Calculated properties

Formula, Space group, System, measured, Theory, Remark, Result
SrAgGe₃, "Fmm2, orthorhombic", -, -, HSE06, -, volume 22 Å³ per atom
CsKIn₂O₂, "Cm, monoclinic", "[001], [010] shear strain component = +1.2%", -, PBEsol, without LO-TO splitting, highest zone-center phonon 378 cm⁻¹
AgSbSe, "C2/m, monoclinic", in the AgSbTe lattice, -, r2SCAN, -, mean distance to the nearest neighbour 2.668 Å; mean distance from the Se site to its 5 nearest neighbours 2.823 Å
Ru₄GeSi, "P4/mmm, tetragonal", in the Pt₄GeSi lattice, -, r2SCAN, -, "density of states within about 0.2 eV of the Fermi level 1.380 states/eV per atom; Drude plasma energy (mean over directions) 6.518 eV; Drude plasma energy (in the basal plane) 7.021 eV; Drude plasma energy (along c) 5.373 eV; resistivity times mean free path, ρλ (mean over directions) 5.466 10⁻¹⁶ Ω m²; resistivity times mean free path, ρλ (in the basal plane) 4.768 10⁻¹⁶ Ω m²"
Ga4AlN5, I-4, -, -, mTASK, -, electron effective mass 0.21 electron masses
hcp iridium, -, -, -, vdW-DF-C09, doubtful, mean Fermi velocity 5.282 10⁵ m/s
In2GaAlTe4, C2, -, -, PET-MAD-S 1.6 (machine-learned potential), -, volume 34 Å³ per atom
B3 beryllium selenide, -, -, -, PET-MAD-S 1.6+D3(BJ) (machine-learned potential), -, volume 17 Å³ per atom
AgAuZnGeTe₄, "I-4, tetragonal", -, -, LDA, -, lowest optical phonon at the zone centre (negative if imaginary) 15.43 cm⁻¹
Mg3Zn3Te5Se, Cm, -, -, LDA, doubtful: it includes the strain energy of another functional's geometry, formation energy -0.5 eV per atom
CdSiF₆, "R-3, rhombohedral", -, -, PET-MAD-S 1.6 (machine-learned potential), -, shear modulus (Hill average) 21.34 GPa; Young's modulus (Hill average) 50.80 GPa; elastic constant C11 52.00 GPa; elastic constant C12 -2.86 GPa; elastic constant C13 24.92 GPa; elastic constant C33 73.32 GPa
α-BaSnP₂O₈, -, -, "volume = 14.13 Å³/atom (293 K, diffraction)", HSE06, -, volume 14 Å³ per atom
Mg₂STe, "P3m1, trigonal", at a pressure of 2 GPa, -, HSE06, -, calculated band gap 2.4 eV
Y₅In, "P4/mmm, tetragonal", -, -, r2SCAN, -, volume 31 Å³ per atom
CdI2-type hafnium(IV) selenide, -, [1-100] axis strained uniaxially by +0.8%, "unstrained HfSe2 (P-3m1): band gap = 1.24 eV (300 K, transmittance and thermoreflectance)", DD-PBE0, -, calculated band gap 1.0 eV
CdZnGe, "Cmcm, orthorhombic", -, -, PBEsol, doubtful: the cell's symmetry or starting geometry may have kept it from a lower structure; without LO-TO splitting, highest zone-center phonon 230 cm⁻¹
K₂Li₄LaAcAs₄, "C2/m, monoclinic", (001) in-plane biaxial strain of +1%, -, PBEsol, -, "energy relative to the unstrained cell 1.022 meV/atom; mean in-plane stress, positive in tension 0.654 GPa"
PdAl₂, "Fm-3m, cubic", "[110], [001] shear strain component = +4.5%", -, r2SCAN, -, mean distance to the nearest neighbour 2.536 Å; shortest distance from Pd to its first shell of neighbours 2.536 Å; longest distance from Pd to its first shell of neighbours 2.579 Å
Ta₂AuZn, "P4/mmm, tetragonal", -, -, PBEsol, -, lowest optical phonon at the zone centre (negative if imaginary) 92.14 cm⁻¹; resistivity from phonons at 300 K (along c) 27.02 μΩ cm; electron-phonon coupling constant λ 0.632
KLi₂F₃, "Immm, orthorhombic", (010) in-plane biaxial strain of +1.6%, -, PET-MAD-S 1.6 (machine-learned potential), without LO-TO splitting, highest zone-center phonon 456 cm⁻¹
V₂WMo, "Fm-3m, cubic", in the Ta₂WMo lattice, -, HSE06, -, lowest optical phonon at the zone centre (negative if imaginary) 135.6 cm⁻¹
Hf₂TaNb₃N₆, "R32, rhombohedral", -, -, r2SCAN-L, doubtful: it includes the strain energy of another functional's geometry, formation energy -1.4 eV per atom
Pt₂Pd₃Cu, "P4/mmm, tetragonal", -, -, AM05, -, density of states within about 0.4 eV of the Fermi level 1.383 states/eV per atom
Hf₃Ni₂IrCu₃Al₃, "Imm2, orthorhombic", -, -, LDA, -, calculated band gap 0.0 eV